DD-r2SCANH run on MgGeP2 (I-42d) finished: calculated widest gap near the Fermi level = 2.276 eV, calculated gap between filled and empty levels = 2.276 eV [experiment: MgGeP2 (sphalerite, F-43m): band gap = 2.0 eV]
WC run on RbMgBO3 (P213) finished: calculated widest gap near the Fermi level = 4.507 eV, calculated gap between filled and empty levels = 4.507 eV
GW (G0W0@r2SCAN) run on tetragonal perovskite BaTiO3, substitutional S impurity at the O site (S_O) (next to 1 Ti), x_S = 4.17% finished: calculated widest gap near the Fermi level = 3.332 eV, calculated gap between filled and empty levels = 3.332 eV [experiment: undoped BaTiO3 (P4mm): band gap = 3.4 eV]
LDA run on CsInBr2 (C2/c), neutral Br vacancy, 32-atom cell finished: calculated widest gap near the Fermi level = 1.640 eV, calculated gap between filled and empty levels = 0.337 eV
HSE06 run on Li2YScSe4 (P2/m, monoclinic), neutral Li-on-Y antisite defect (Li_Y), 32 atoms/cell finished: calculated widest gap near the Fermi level = 2.230 eV, calculated gap between filled and empty levels = 0.000 eV
HSE06 run on 3R-CuAlO2 finished: calculated widest gap near the Fermi level = 3.476 eV, calculated gap between filled and empty levels = 3.476 eV
HSE12s run on Cu2InAlS2Se2 (C2, monoclinic), substitutional As impurity at the Se site (As_Se), on 1 of 10 sublattice sites finished: calculated widest gap near the Fermi level = 1.068 eV, calculated gap between filled and empty levels = 0.511 eV, net spin moment of the cell = 1 μB, largest spin moment on one atom = 0.223 μB
HSE06+D3(BJ) run on Hg3As2Cl2 (P-1, triclinic), substitutional S impurity at the Cl site (S_Cl), on 1 of 10 sublattice sites finished: calculated widest gap near the Fermi level = 0.783 eV, calculated gap between filled and empty levels = 0.000 eV
LDA run on corundum-type In2S3, substitutional Ti impurity at the In site (Ti_In), on 1 of 16 sublattice sites finished: calculated widest gap near the Fermi level = 0.399 eV, calculated gap between filled and empty levels = 0.000 eV [experiment: undoped In2S3 (β, I41/amd): band gap = 2.0 eV]
HSE06+D3(BJ) run on stibnite Sb2S3 (Pnma), Mn substituting for Sb (5-fold site), 1 in 16 (remark: doubtful) finished: calculated widest gap near the Fermi level = 0.759 eV [experiment: undoped Sb2S3 (Pnma): band gap = 1.78 eV (298 K, direct)]
HSE06 run on In3GaAs3Sb (Amm2, orthorhombic) finished: calculated widest gap near the Fermi level = 0.361 eV, calculated gap between filled and empty levels = 0.361 eV
HSE06 run on Mg3Cd3Zn2O8 (C2/m) finished: calculated widest gap near the Fermi level = 2.697 eV, calculated gap between filled and empty levels = 2.697 eV
PBEsol run on KLaTi2O6 (P4/mmm, tetragonal), substitutional N impurity at the O site (N_O) (site 3 of 3), x_N = 8.33% finished: calculated widest gap near the Fermi level = 1.284 eV, calculated gap between filled and empty levels = 0.000 eV
HSE06 run on ZrSe2I2, P substituting for Se (site 1 of 2) in a sheet, 1 in 12 finished: calculated widest gap near the Fermi level = 1.088 eV, calculated gap between filled and empty levels = 1.088 eV, net spin moment of the cell = 1 μB, largest spin moment on one atom = 0.197 μB
LC-ωPBE run on delafossite ScCuO2 (R-3m, rhombohedral) finished: calculated widest gap near the Fermi level = 8.766 eV, calculated gap between filled and empty levels = 8.766 eV [experiment: optical gap = 3.88 eV (3-layer polytype, powder, UV-vis absorption spectra)]
r2SCAN+D3(BJ)-ATM run on YAlGeO5 (Pbam), Bi substituting for Ge, 1 in 4 finished: calculated widest gap near the Fermi level = 1.853 eV, calculated gap between filled and empty levels = 0.130 eV